Simulation summary

Holes in Al2SrSi2O8 (C2/c) was studied in r2SCAN + spin-orbit coupling (remark: The holes are so heavy that they may hop rather than move in bands, which the calculation assumes), where its Seebeck coefficient at 900 K (doping 1e+18 per cm³) equals 827 μV/K, its Seebeck coefficient at 900 K (doping 1e+19 per cm³) equals 628 μV/K, its Seebeck coefficient at 900 K (doping 1e+20 per cm³) equals 430 μV/K and its Seebeck coefficient at 900 K (doping 1e+21 per cm³) equals 235 μV/K.
PdSmKO3 (C2/m) was studied in r2SCAN, where its highest polar longitudinal frequency equals 748 cm-1.
Within r2SCAN, alpha-SnS (Pnma) is found to have a mean electronic permittivity of 12.50, a mean static permittivity of 27.6, a mean polar phonon of 33 meV and a mean phonon of 19 meV. In the lab, it shows an electronic permittivity of 19 (single crystal, along b, 300 K, oscillator fit to polarised far-infrared reflectivity) and a static permittivity of 32 (orthorhombic, distorted NaCl).
Er2SrS4 (Pnma) (temperature: 300 K) was studied in r2SCAN, where its frequency below which heat is carried in 100 nm grains (50%) equals 54 cm-1 and its frequency below which heat is carried in 100 nm grains (90%) equals 118 cm-1.